Computed values

At the PET-OMat-S (machine-learned potential) level, AlNiCo (space group P3m1) shows a shear modulus (VRH average) of 71.17 GPa, an isotropic Young's modulus in the Voigt–Reuss–Hill (VRH) scheme of 184.4 GPa, a C11 of 255.2 GPa, a C12 of 108.4 GPa, a C13 of 76.13 GPa and a C33 of 322.5 GPa.

According to GFN1-xTB (tight binding), Al6NP5 (space group C222) has a shear modulus (VRH average) of 36.36 GPa, an isotropic Young's modulus in the Voigt–Reuss–Hill (VRH) scheme of 93.39 GPa, a Hill-averaged Poisson ratio of 0.284, an empirical Vickers hardness estimate of 5.491 GPa, a polycrystalline P-wave velocity of 7.235 km/s and an isotropic aggregate VS of 3.973 km/s.

When As (R-3m) is measured, the Young's modulus is 75.8 GPa. According to MACE-MPA-0 (machine-learned potential), simple cubic As has a shear modulus (VRH average) of 43.53 GPa, an isotropic Young's modulus in the Voigt–Reuss–Hill (VRH) scheme of 111.3 GPa, a C11 of 217.2 GPa, a C12 of 17.38 GPa and a C44 of 23.03 GPa.

At the PBEsol level, Ge4Si (space group R-3m) shows a shear modulus (VRH average) of 52.53 GPa, an isotropic Young's modulus in the Voigt–Reuss–Hill (VRH) scheme of 127.2 GPa, a C11 of 150.6 GPa, a C12 of 38.80 GPa and a C13 of 30.29 GPa.

At the PET-OMat-S+D3(BJ) (machine-learned potential) level, In5LiTe8 (space group C2) shows a shear modulus (VRH average) of 13.48 GPa and an isotropic Young's modulus in the Voigt–Reuss–Hill (VRH) scheme of 34.33 GPa.

At the r²SCAN level, ilmenite-type ZnSnO3 (space group R-3) shows a shear modulus (VRH average) of 48.08 GPa, an isotropic Young's modulus in the Voigt–Reuss–Hill (VRH) scheme of 131.8 GPa, a C11 of 311.0 GPa, a C12 of 155.9 GPa and a C13 of 101.3 GPa.

At the PET-MAD-S 1.6 (machine-learned potential) level, Al7P6As (space group R3m) shows a shear modulus (VRH average) of 46.24 GPa, an isotropic Young's modulus in the Voigt–Reuss–Hill (VRH) scheme of 115.8 GPa, a C11 of 148.8 GPa, a C12 of 47.51 GPa, a C13 of 37.60 GPa and a C33 of 159.3 GPa.

At the SCAN level, Na3AuO (space group Pm-3m) shows a shear modulus (VRH average) of 23.50 GPa, an isotropic Young's modulus in the Voigt–Reuss–Hill (VRH) scheme of 58.21 GPa, a C11 of 75.73 GPa, a C12 of 17.86 GPa and a C44 of 20.43 GPa.

According to PET-OMat-S (machine-learned potential), Co9LaMg2 (space group R-3m) has a shear modulus (VRH average) of 39.63 GPa, an isotropic Young's modulus in the Voigt–Reuss–Hill (VRH) scheme of 106.2 GPa, a C11 of 153.2 GPa, a C12 of 92.93 GPa, a C13 of 75.48 GPa and a C33 of 204.0 GPa.

Measurements on Sn (Fd-3m) find a C11 of 69 GPa (semiconducting form), a C12 of 29.3 GPa (gray tin) and a C44 of 36.2 GPa (inelastic neutron scattering). Measurements on Sn (I41/amd) find a shear modulus of 20.8 GPa (polycrystal, rolled), a Young's modulus of 55 GPa (298 K) and a Poisson's ratio of 0.33 (293 K, annealed). According to GFN1-xTB (tight binding), α-Sn (space group Fd-3m) has a shear modulus (VRH average) of 17.07 GPa, an isotropic Young's modulus in the Voigt–Reuss–Hill (VRH) scheme of 46.70 GPa, a C11 of 74.56 GPa, a C12 of 50.91 GPa, a C44 of 21.84 GPa and a Hill-averaged Poisson ratio of 0.368.

At the MACE-MPA-0 (machine-learned potential) level, ordered In0.5Ga0.5N (space group R-3m) shows a shear modulus (VRH average) of 91.59 GPa, an isotropic Young's modulus in the Voigt–Reuss–Hill (VRH) scheme of 235.8 GPa, a C11 of 315.8 GPa, a C12 of 136.7 GPa, a C13 of 96.97 GPa and a C33 of 368.6 GPa.

At the PET-OMat-S+D3(BJ) (machine-learned potential) level, Nb2TaN3 (space group Cm) shows a shear modulus (VRH average) of 225.4 GPa, an isotropic Young's modulus in the Voigt–Reuss–Hill (VRH) scheme of 554.5 GPa, a Hill-averaged Poisson ratio of 0.230, a polycrystalline P-wave velocity of 7.843 km/s, an isotropic aggregate VS of 4.645 km/s and an elastic Debye temperature θD of 692.4 K.